Ni2FeMn in #47, -0.75% isotropic strain within the (010) plane by MACE-MPA-0 (machine-learned potential) → mean atomic volume 11.5 Å³/atom
Ni2Pt2GeSi3 in #6 by PET-OMat-S (machine-learned potential) → mean atomic volume 14.1 Å³/atom
TiSSe in #156 by PBE+D3(BJ) → mean atomic volume 19.2 Å³/atom
AgCl in #194 by r2SCAN+D3(BJ) → mean atomic volume 24.7 Å³/atom; vs expt.: AgCl (Fm-3m): volume 21.33 Å³/atom (diffraction)
KNaNiF4 in Fmm2 by CHGNet 0.3.0 (machine-learned potential) → mean atomic volume 14.6 Å³/atom
MgCaAsI in #25 by PBE+SOC → mean atomic volume 37.7 Å³/atom
YNbO4 in Cmmm by MACE-MPA-0 (machine-learned potential) → mean atomic volume 13.8 Å³/atom; vs expt.: YNbO4 (C2/c): volume 12.36 Å³/atom (diffraction)
ScSbSe2Te in #160 by PET-OMat-S+D3(BJ) (machine-learned potential) → mean atomic volume 26.0 Å³/atom
TiO2 in #180, +1% isotropic strain within the (10-10) plane by Buckingham (force field) → mean atomic volume 21.5 Å³/atom; vs expt.: unstrained TiO2 (P42/mnm): volume 10.41 Å³/atom (diffraction)
ordered SnS0.5Se0.5 in #166 by r2SCAN+rVV10 → mean atomic volume 25.5 Å³/atom
Sn4SiGeP8 in #6 by DFT (r2SCAN) → mean atomic volume 25.8 Å³/atom
CuAl2 in #164, [1-100] axis strained uniaxially by +1.5% by PET-MAD-S 1.6 (machine-learned potential) → mean atomic volume 14.4 Å³/atom; vs expt.: unstrained CuAl2 (I4/mcm): volume 14.96 Å³/atom (diffraction)
ReNiCa2O6 in #87 by PBE+U → mean atomic volume 11.8 Å³/atom
Ni2Cd2OF6 in #227 by PBE+U → mean atomic volume 12.7 Å³/atom
ordered ZnS0.6Se0.4 in #8, [001] axis strained uniaxially by +2% by PET-MAD-S 1.6 (machine-learned potential) → mean atomic volume 21.0 Å³/atom
Mo2WNbGe8 in #47, [100] axis strained uniaxially by -1% by DFT (PBEsol) → mean atomic volume 15.1 Å³/atom
SiS2 in P42/nmc by LDA+SOC → mean atomic volume 19.8 Å³/atom; vs expt.: SiS2 (I-42d): volume 21.34 Å³/atom (diffraction)
PbZnAg2S4 in #121 by PBE+D3(BJ) → mean atomic volume 23.3 Å³/atom
ReTiSe4 in #187, under 2 GPa pressure by PBE+D3(BJ) → mean atomic volume 19.5 Å³/atom
V3HfSi8 in #38 by DFT (PBEsol) → mean atomic volume 13.6 Å³/atom
Hf2GeSiO8 in #82, +1% isotropic strain within the (100) plane by DFT (PBE) → mean atomic volume 10.3 Å³/atom
Ni7PtGe2Si6 in #6, +2.4% isotropic strain within the (010) plane by DFT (PBEsol) → mean atomic volume 12.7 Å³/atom
SiWO5 in #107 by DFT (PBEsol) → mean atomic volume 14.8 Å³/atom
Ti4PbC3Ge2 in #160, under 6 GPa pressure by DFT-LDA → mean atomic volume 15.6 Å³/atom
ordered Sn0.5Si0.5C in #115, +0.5% isotropic strain within the (100) plane by DFT (PBEsol) → mean atomic volume 13.0 Å³/atom
Au5Pd3Sn8 in P-3m1, -1.5% biaxial strain in the (0001) plane by DFT (r2SCAN) → mean atomic volume 21.4 Å³/atom
ordered MoS1.5Te0.5 in #156 by vdW-DF-C09 → mean atomic volume 19.0 Å³/atom
MoSnS4 in #156 by vdW-DF → mean atomic volume 23.0 Å³/atom
Ta3C2Si in P63/mmc by DFT (PBEsol) → mean atomic volume 12.6 Å³/atom
Fe2Cd3Ge in Fd-3m by DFT (PBE) → mean atomic volume 17.3 Å³/atom
Ti2SrBaO6 in #6, under 2 GPa pressure by PET-OMAD-S (machine-learned potential) → mean atomic volume 12.1 Å³/atom
SnZrPb2O6 in #160 by CHGNet 0.3.0+D3(BJ) (machine-learned potential) → mean atomic volume 14.4 Å³/atom